* ordered W0.5Mo0.5S2 in R3m, No. 160, tantalum dopant on a molybdenum site, substitution level 1/4: PBE+D3(BJ) calculated largest spacing between adjacent energy levels near the Fermi level 0.705 eV, calculated energy gap between occupied and unoccupied states 0.000 eV [measured: W0.5Mo0.5S2 (R3m): optical gap 1.87 eV (nanostructure, 1 layer, 295 K, reflectance contrast)]
* ordered MoSe1.5Te0.5 in P-3m1, No. 164: LDA calculated largest spacing between adjacent energy levels near the Fermi level 0.374 eV, calculated energy gap between occupied and unoccupied states 0.374 eV [measured: MoSe1.5Te0.5 (alloy, P63/mmc): optical gap 1.42 eV (1 layer, photoluminescence peak)]
* ordered Hf0.5Zr0.5GeO4 in C2, No. 5: LDA calculated largest spacing between adjacent energy levels near the Fermi level 3.895 eV, calculated energy gap between occupied and unoccupied states 3.895 eV
* ordered Ge0.5Si0.5O2 in P-421m, No. 113, neutral vacant oxygen site (next to 2 Ge and 1 Si), supercell of 24 atoms: PBE0@PBE calculated largest spacing between adjacent energy levels near the Fermi level 4.775 eV, calculated energy gap between occupied and unoccupied states 4.775 eV
* Ga5 In1 N6 in P3m1, No. 156, carbon dopant on a nitrogen site (site 2 of 6), doped with 5.56% carbon: PBE+D3(BJ) calculated largest spacing between adjacent energy levels near the Fermi level 1.195 eV, calculated energy gap between occupied and unoccupied states 0.000 eV
* Al5 As1 Ga1 P5 in Pmm2, No. 25, neutral aluminum-on-phosphorus antisite defect (next to 2 Al and 2 Ga), supercell of 24 atoms: r2SCAN (remark: doubtful: the moment doesn't fit the electron count, so bands are partly filled on this k-mesh) calculated largest spacing between adjacent energy levels near the Fermi level 0.422 eV, calculated energy gap between occupied and unoccupied states 0.000 eV
* In2 O5 P1 in P-1, No. 2: r2SCAN calculated largest spacing between adjacent energy levels near the Fermi level 2.442 eV, calculated energy gap between occupied and unoccupied states 2.442 eV
* Pb3 S2 Se1 in I4/mmm, No. 139, neutral vacant lead site (next to 2 S and 4 Se), supercell of 30 atoms: PBEsol calculated largest spacing between adjacent energy levels near the Fermi level 0.485 eV, calculated energy gap between occupied and unoccupied states 0.000 eV
* Al1 As1 in I-4m2, No. 119, neutral vacant arsenic site, -1% biaxial strain in the (001) plane, 32-atom supercell: HSE06 (remark: doubtful: the moment doesn't fit the electron count, so bands are partly filled on this k-mesh) calculated largest spacing between adjacent energy levels near the Fermi level 0.287 eV, calculated energy gap between occupied and unoccupied states 0.000 eV, total spin moment ms of the cell 0.738 μB, largest on-site spin moment 0.032 μB [measured: undoped Al1 As1 (zincblende, F-43m): band gap 2.15 eV (298 K)]
* Ga1 In1 O3 in P63/mmc, No. 194: PBEsol calculated largest spacing between adjacent energy levels near the Fermi level 1.141 eV, calculated energy gap between occupied and unoccupied states 1.141 eV [measured: Ga1 In1 O3 (β-Ga2O3 type, C2/m): band gap 3.3 eV (approximate)]
* ordered CdS0.6Se0.4 in R3m, No. 160, chlorine dopant on a sulfur site (site 1 of 3), doped with 16.7% chlorine: HSE06 (remark: doubtful: the moment doesn't fit the electron count, so bands are partly filled on this k-mesh) calculated largest spacing between adjacent energy levels near the Fermi level 0.309 eV, calculated energy gap between occupied and unoccupied states 0.000 eV, total spin moment ms of the cell 0.778 μB, largest on-site spin moment 0.181 μB
* Ba1 H3 Li1 in Pm-3m, No. 221, neutral vacant lithium site, supercell of 40 atoms: PBEsol+D3(BJ) calculated largest spacing between adjacent energy levels near the Fermi level 2.112 eV, calculated energy gap between occupied and unoccupied states 0.000 eV
* Rb2BrI in P4/mmm, neutral H interstitial, 32-atom cell: PBEsol calculated largest spacing between adjacent energy levels near the Fermi level 1.693 eV, calculated energy gap between occupied and unoccupied states 1.693 eV
* ordered GaP0.5As0.5 in C2, No. 5: HSE06 calculated largest spacing between adjacent energy levels near the Fermi level 1.750 eV, calculated energy gap between occupied and unoccupied states 1.750 eV [measured: GaP0.5As0.5 (alloy, F-43m): band gap 2.05 eV]
* B2PN in P-4m2, Si substituting for B, 6.25% Si: HSE06 calculated largest spacing between adjacent energy levels near the Fermi level 0.716 eV, calculated energy gap between occupied and unoccupied states 0.000 eV
* Al1 In1 O3 in Imma, No. 74, nitrogen dopant on an oxygen site (3-fold site), doped with 16.7% nitrogen: HSE06@PBE calculated largest spacing between adjacent energy levels near the Fermi level 2.184 eV, calculated energy gap between occupied and unoccupied states 2.184 eV, total spin moment ms of the cell 1 μB, largest on-site spin moment 0.285 μB